Computed values

When SnRu3YSi [P-6m2, no. 187] (+3.6% biaxial strain in the (0001) plane) is calculated with PBE+SOC (remark: doubtful), the density of states within about 0.2 eV of the Fermi level is 1.083 states/eV per atom.
We ran rev-vdW-DF2 on ReMoS3Se [Pmm2, no. 25] (-1.6% uniaxial strain along [010]) and found that its lattice constant a is 3.168 Å, its lattice constant b is 12.30 Å, its lattice constant c is 5.540 Å, its density is 7.037 g/cm³, its mean distance to the nearest neighbour is 2.421 Å and its shortest distance from Mo to its first shell of neighbours is 2.395 Å.
We ran PET-OMat-S (machine-learned potential) on L10 NiCu [P4/mmm] (-2.4% biaxial strain in the (001) plane) and found that its volume is 11.0 Å³/atom.
We ran PBE+D3(BJ) on AlPN2 [P-6m2, no. 187] and found that its volume is 12.2 Å³/atom.
We ran PBE on ordered Ga0.5Al0.5N [P3m1, no. 156] (+1.2% biaxial strain in the (0001) plane) and found that its hole mass (harmonic mean over directions) is 0.740 m_e, its energy relative to the unstrained cell is 4.063 meV/atom and its mean in-plane stress, positive in tension is 4.879 GPa.
We ran PBE+U on MnTiCd2O6 [P4/mmm, no. 123] and found that its net magnetic moment is 0.32 μB/atom.
We ran PBE on Tl2Eu [P6_3/mmc, no. 194] and found that its net magnetic moment is 2.34 μB/atom.
We ran r2SCAN on ordered W0.5Mo0.5O3 [P4/mmm, no. 123] (at 4 GPa) and found that its lattice constant a is 3.781 Å, its lattice constant c is 7.561 Å, its density is 5.773 g/cm³, its mean distance to the nearest neighbour is 1.888 Å, its shortest distance from Mo to its first shell of neighbours is 1.885 Å and its longest distance from Mo to its first shell of neighbours is 1.890 Å.
We ran PBEsol on Lu2YLaO6 [Pm, no. 6] and found that its calculated band gap is 3.53 eV.
When MnFeCo2Ni4 [P-4m2] is calculated with PBE, the volume is 11.3 Å³/atom.
We ran PBE on Al2BiScO6 [R3, no. 146] (+3% biaxial strain in the (0001) plane) and found that its lattice constant a is 5.431 Å, its lattice constant c is 13.15 Å, its density is 5.991 g/cm³, its mean distance to the nearest neighbour is 2.004 Å, its shortest distance from O to its first shell of neighbours is 1.920 Å and its longest distance from O to its first shell of neighbours is 2.386 Å.
We ran PET-OMat-S (machine-learned potential) on In6PAs2Sb3 [P3m1, no. 156] and found that its shear modulus (Hill average) is 19.91 GPa, its Young's modulus (Hill average) is 51.60 GPa, its elastic constant C11 is 71.00 GPa, its elastic constant C12 is 29.37 GPa, its elastic constant C13 is 24.47 GPa and its elastic constant C33 is 80.33 GPa.
When ordered Hf0.5Zr0.5O2 [P-4m2, no. 115] (-1.6% uniaxial strain along [110]) is calculated with PBE, the lowest optical phonon at the zone centre (negative if imaginary) is 65.64 cm⁻¹, the mean electronic relative permittivity is 5.250 and the long-wavelength refractive index (mean over directions) is 2.291.
When AlCuCo2 [P-6m2, no. 187] is calculated with WC, the net magnetic moment is 0.57 μB/atom.
We ran PBEsol on Pb3ZnSe4 [R-3m] and found that its volume is 25.7 Å³/atom.
When Cd4Hg2STe5 [P3m1] (+2% uniaxial strain along [0001]) is calculated with MACE-MPA-0 (machine-learned potential), the volume is 35.6 Å³/atom.
We ran r2SCAN on VTa4CN4 [Cm, no. 8] (+1.5% uniaxial strain along [001]) and found that its lattice constant a is 12.38 Å, its lattice constant b is 2.924 Å, its lattice constant c is 5.904 Å, its density is 13.16 g/cm³, its mean distance to the nearest neighbour is 2.178 Å and its shortest distance from C to its first shell of neighbours is 2.177 Å.
We ran PBEsol0 on rutile TiO2 [P42/mnm] and found that its calculated smallest direct gap is 3.967 eV. Experiment gives TiO2 (P42/mnm) a smallest direct gap of 3.2 eV (rutile).
When AlGa2P3 [I-4m2, no. 119] (+0.5% uniaxial strain along [100]) is calculated with PBEsol, the volume is 20.3 Å³/atom.
When Ni6FeMn [P4/mmm, no. 123] (+0.8% uniaxial strain along [001]) is calculated with PET-OMat-S (machine-learned potential), the volume is 11.2 Å³/atom.
We ran PBEsol on Ba2FeTaO6 [P4/mmm] (remark: not the ground state) and found that its lattice constant a is 3.982 Å, its lattice constant c is 8.282 Å, its density is 7.681 g/cm³ and its mean distance to the nearest neighbour is 2.133 Å.
When ordered Si0.5Ge0.5 [P-3m1, no. 164] is calculated with LDA, the calculated smallest direct gap is 0.806 eV.
We ran LDA on Sb2Se2Te [R-3m] (+3% biaxial strain in the (0001) plane, other dimensions held) and found that its energy relative to the unstrained cell is 16.45 meV/atom and its mean in-plane stress, positive in tension is 3.242 GPa.
We ran r2SCAN on body-centered cubic nickel (at 4.5 GPa) and found that its density of states within about 0.2 eV of the Fermi level is 1.146 states/eV per atom, its mean Fermi velocity is 3.780 10⁵ m/s, its spin polarisation near the Fermi level is -72.77 %, its largest spin moment on one atom is 0.701 μB and its enthalpy relative to the hcp structure is 76.48 meV/atom. In experiments on Ni (Fm-3m) at ambient pressure, the ordered moment is 0.6 μB (for Ni, reduced to saturation at 0 K).